Computed values

formula; space group; system; method; result; experiment
ZnSe; P6_3mc; fixed ZnS cell; MACE-MPA-0 (machine-learned potential); "VRH shear modulus G 19.79 GPa; VRH-averaged elastic modulus E 56.05 GPa; single-crystal elastic constant C11 137.0 GPa; single-crystal elastic constant C12 104.9 GPa; single-crystal elastic constant C13 85.25 GPa; single-crystal elastic constant C33 176.7 GPa"; unstrained ZnSe (F-43m): shear modulus = 29.1 GPa, Young's modulus = 69 GPa
NaLaTi2O6; Fm-3m; at 12 GPa; PET-MAD-S 1.6 (machine-learned potential); "VRH shear modulus G 123.9 GPa; VRH-averaged elastic modulus E 317.2 GPa; single-crystal elastic constant C11 446.3 GPa; single-crystal elastic constant C12 138.4 GPa; single-crystal elastic constant C44 107.1 GPa"; -
SnGe; P6_3mc; -; DFT (PBE); "VRH shear modulus G 28.71 GPa; VRH-averaged elastic modulus E 71.26 GPa; single-crystal elastic constant C11 87.46 GPa; single-crystal elastic constant C12 28.79 GPa; single-crystal elastic constant C13 19.42 GPa; single-crystal elastic constant C33 102.7 GPa"; -
InGa2Sb3; P3m1; -; PET-OMAD-S+D3(BJ) (machine-learned potential); "VRH shear modulus G 22.92 GPa; VRH-averaged elastic modulus E 59.63 GPa; single-crystal elastic constant C11 84.41 GPa; single-crystal elastic constant C12 33.97 GPa; single-crystal elastic constant C13 28.98 GPa; single-crystal elastic constant C33 96.24 GPa"; -
Rb2Cs2PBr; R-3m; -; PET-MAD-S 1.6 (machine-learned potential); "VRH shear modulus G 3.77 GPa; VRH-averaged elastic modulus E 9.91 GPa; single-crystal elastic constant C11 16.98 GPa; single-crystal elastic constant C12 8.47 GPa; single-crystal elastic constant C13 6.19 GPa; single-crystal elastic constant C33 9.47 GPa"; -
Ga6AsSb5; Cm; -; PET-OMAD-S (machine-learned potential); "VRH shear modulus G 27.85 GPa; VRH-averaged elastic modulus E 70.46 GPa; Hill-averaged Poisson ratio 0.265; Vickers hardness (empirical model) 4.205 GPa; longitudinal acoustic velocity (polycrystalline average) 3.963 km/s; polycrystalline transverse sound velocity 2.240 km/s"; -
NbSi5C6; P3m1; -; PET-OMat-S (machine-learned potential); "VRH shear modulus G 63.29 GPa; VRH-averaged elastic modulus E 171.7 GPa; single-crystal elastic constant C11 404.7 GPa; single-crystal elastic constant C12 98.01 GPa; single-crystal elastic constant C13 81.69 GPa; single-crystal elastic constant C33 459.2 GPa"; -
HfMo2N3; P-6m2; -; SevenNet-l3i5 (machine-learned potential); "VRH shear modulus G 100.8 GPa; VRH-averaged elastic modulus E 271.6 GPa; relative energy vs. P-3m1 ordering -8.966 meV per atom"; -
GaAs; -; -; DFT (PBEsol); "VRH shear modulus G 41.69 GPa; VRH-averaged elastic modulus E 104.5 GPa; E − EWZ -11.62 meV per atom; Hill-averaged Poisson ratio 0.254; Vickers hardness (empirical model) 6.295 GPa"; shear modulus = 46.6 GPa, Young's modulus = 117 GPa, Poisson's ratio = 0.244 (isotropic average of measured elastic constants), Knoop hardness = 750 kgf/mm² (50 g load)
InNbC2; P63mc; -; MACE-MPA-0+D3(BJ) (machine-learned potential); "VRH shear modulus G 37.09 GPa; VRH-averaged elastic modulus E 100.5 GPa; single-crystal elastic constant C11 183.8 GPa; single-crystal elastic constant C12 91.53 GPa; single-crystal elastic constant C13 79.33 GPa; single-crystal elastic constant C33 168.1 GPa"; -
Fe2CoPd2; I4mm; -; PET-OMat-S (machine-learned potential); "VRH shear modulus G 51.30 GPa; VRH-averaged elastic modulus E 139.3 GPa; single-crystal elastic constant C11 215.8 GPa; single-crystal elastic constant C12 110.8 GPa; single-crystal elastic constant C13 157.2 GPa; single-crystal elastic constant C33 192.5 GPa"; -
Ge2SSe; R-3m; -; DFT (PBE); "VRH shear modulus G 46.03 GPa; VRH-averaged elastic modulus E 110.2 GPa; single-crystal elastic constant C11 118.2 GPa; single-crystal elastic constant C12 25.51 GPa; single-crystal elastic constant C13 38.63 GPa; single-crystal elastic constant C33 103.6 GPa"; -
CaF2-type CoSi2; -; -; GFN1-xTB (tight binding); "VRH shear modulus G 42.27 GPa; VRH-averaged elastic modulus E 117.3 GPa; single-crystal elastic constant C11 215.9 GPa; single-crystal elastic constant C12 152.6 GPa; single-crystal elastic constant C44 51.28 GPa"; Young's modulus = 160 GPa, C11 = 225 GPa (single crystal, 298 K, ultrasonic), C12 = 138 GPa (single crystal, 298 K, ultrasonic), C44 = 84 GPa (single crystal, 298 K, ultrasonic)
perovskite KZnF3; Pm-3m; -; WC; "VRH shear modulus G 36.14 GPa; VRH-averaged elastic modulus E 94.14 GPa; single-crystal elastic constant C11 135.6 GPa; single-crystal elastic constant C12 51.39 GPa; single-crystal elastic constant C44 32.63 GPa"; shear modulus = 39.2 GPa (cubic perovskite, 295 K, Hill average of measured single-crystal elastic constants, ultrasonic pulse), C11 = 134.5 GPa, C12 = 52.7 GPa, C44 = 38.1 GPa
TiTa2NbO8; C2/m; -; PET-OMat-S (machine-learned potential); "VRH shear modulus G 88.42 GPa; VRH-averaged elastic modulus E 232.2 GPa; Hill-averaged Poisson ratio 0.313; longitudinal acoustic velocity (polycrystalline average) 6.646 km/s; polycrystalline transverse sound velocity 3.467 km/s; θD from the mean sound velocity 506.4 K"; -
MgPbO3; R3c; -; DFT (PBEsol); "VRH shear modulus G 67.71 GPa; VRH-averaged elastic modulus E 172.5 GPa; single-crystal elastic constant C11 234.9 GPa; single-crystal elastic constant C12 99.34 GPa; single-crystal elastic constant C13 75.49 GPa"; -
TiTaWCo9; P4mm; -; EAM (force field); "VRH shear modulus G 56.07 GPa; VRH-averaged elastic modulus E 153.0 GPa; single-crystal elastic constant C11 211.7 GPa; single-crystal elastic constant C12 173.1 GPa; single-crystal elastic constant C13 174.8 GPa; single-crystal elastic constant C33 221.1 GPa"; -
zincblende GaN; -; at 4 GPa; PET-OMat-S+D3(BJ) (machine-learned potential); "VRH shear modulus G 108.1 GPa; VRH-averaged elastic modulus E 273.3 GPa; single-crystal elastic constant C11 278.6 GPa; single-crystal elastic constant C12 149.9 GPa; single-crystal elastic constant C44 153.1 GPa"; "GaN (F-43m): Young's modulus = 293 GPa (film, Berkovich nanoindentation), C12 = 149 GPa (film, 515 nm, 295 K, surface Brillouin scattering), C44 = 157.7 GPa (film, 515 nm, 295 K, surface Brillouin scattering); GaN (F-43m) at ambient pressure: C11 = 285 GPa (4.7 K, picosecond acoustics); GaN (wurtzite, P63mc) at ambient pressure: shear modulus = 121 GPa (single crystal, indentation)"
GaP; -; fixed GaAs cell; PET-OMat-S (machine-learned potential); "VRH shear modulus G 41.45 GPa; VRH-averaged elastic modulus E 90.75 GPa; single-crystal elastic constant C11 81.48 GPa; single-crystal elastic constant C12 15.23 GPa; single-crystal elastic constant C44 48.16 GPa; Hill-averaged Poisson ratio 0.095"; "GaP (zincblende, F-43m): C12 = 62.53 GPa (single crystal, 300 K, n-type, 1-8e16 cm-3); unstrained GaP (F-43m): shear modulus = 56.5 GPa, Young's modulus = 142 GPa, C11 = 140.5 GPa (quoted from Yogurtcu et al. 1981), C44 = 70.47 GPa (single crystal, 300 K), Poisson's ratio = 0.305 (298 K)"
BaCaMg4Sb4; P2/m; -; PET-OMat-S (machine-learned potential); "VRH shear modulus G 23.09 GPa; VRH-averaged elastic modulus E 57.30 GPa; Hill-averaged Poisson ratio 0.241; longitudinal acoustic velocity (polycrystalline average) 4.079 km/s; polycrystalline transverse sound velocity 2.382 km/s; θD from the mean sound velocity 250.2 K"; -
ZrGeO4; Pmmm; -; rigid-ion Morse (force field); "VRH shear modulus G 121.7 GPa; VRH-averaged elastic modulus E 317.5 GPa; Hill-averaged Poisson ratio 0.304; longitudinal acoustic velocity (polycrystalline average) 8.785 km/s; polycrystalline transverse sound velocity 4.660 km/s; θD from the mean sound velocity 692.0 K"; -
Ag3InGa2C3; P-62m; -; PET-MAD-S 1.6 (machine-learned potential); "VRH shear modulus G 49.80 GPa; VRH-averaged elastic modulus E 129.3 GPa; single-crystal elastic constant C11 207.6 GPa; single-crystal elastic constant C12 80.83 GPa; single-crystal elastic constant C13 33.58 GPa; single-crystal elastic constant C33 252.2 GPa"; -
AuCu3-type LaSn3; -; -; DFT (PBEsol); "VRH shear modulus G 27.42 GPa; VRH-averaged elastic modulus E 70.34 GPa; single-crystal elastic constant C11 78.17 GPa; single-crystal elastic constant C12 41.84 GPa; single-crystal elastic constant C44 36.13 GPa; Hill-averaged Poisson ratio 0.283"; Young's modulus = 64 GPa (nanoindentation), C11 = 70.5 GPa (295 K, inelastic neutron scattering), C12 = 42 GPa (295 K, inelastic neutron scattering), C44 = 33.5 GPa (295 K, inelastic neutron scattering)
VZnAs; C2; -; MACE-MPA-0 (machine-learned potential); "VRH shear modulus G 33.46 GPa; VRH-averaged elastic modulus E 91.66 GPa"; -
YLaSi2O7; C2; -; DFT (PBE); "VRH shear modulus G 45.84 GPa; VRH-averaged elastic modulus E 122.4 GPa; Hill-averaged Poisson ratio 0.335; longitudinal acoustic velocity (polycrystalline average) 6.593 km/s; polycrystalline transverse sound velocity 3.281 km/s"; -
ZrGeSi2O8; Cmm2; -; SevenNet-0+D3(BJ) (machine-learned potential); "VRH shear modulus G 121.9 GPa; VRH-averaged elastic modulus E 311.3 GPa"; -
InGa4AlAs6; Cm; -; PET-OMat-S (machine-learned potential); "VRH shear modulus G 35.02 GPa; VRH-averaged elastic modulus E 87.68 GPa"; -
Pt; -; -; EAM (force field); "VRH shear modulus G 62.09 GPa; VRH-averaged elastic modulus E 173.5 GPa; single-crystal elastic constant C11 341.7 GPa; single-crystal elastic constant C12 249.9 GPa; single-crystal elastic constant C44 76.03 GPa; Hill-averaged Poisson ratio 0.397"; shear modulus = 60.9 GPa (fcc, 298 K, annealed), Young's modulus = 172 GPa (in tension), C11 = 346.7 GPa (cubic, single crystal), C12 = 250.7 GPa (fcc, 298 K), C44 = 76 GPa (fcc), Poisson's ratio = 0.39 (298 K)
PtSi; P6_3mc; -; DFT (PBE); "VRH shear modulus G 9.72 GPa; VRH-averaged elastic modulus E 28.25 GPa; relative energy E_rel (reference: Pnma structure) 269.4 meV per atom"; -
zinc-blende MgSe; F-43m; -; PBEsol+D3(BJ); "VRH shear modulus G 14.81 GPa; VRH-averaged elastic modulus E 40.52 GPa; single-crystal elastic constant C11 62.05 GPa; single-crystal elastic constant C12 45.69 GPa; single-crystal elastic constant C44 22.03 GPa"; -
Cu6GeGa; Pmm2; -; SevenNet-l3i5 (machine-learned potential); "VRH shear modulus G 25.33 GPa; VRH-averaged elastic modulus E 71.34 GPa"; -
CaPtCdSn; Amm2; -; MACE-MPA-0 (machine-learned potential); "VRH shear modulus G 24.95 GPa; VRH-averaged elastic modulus E 66.05 GPa"; -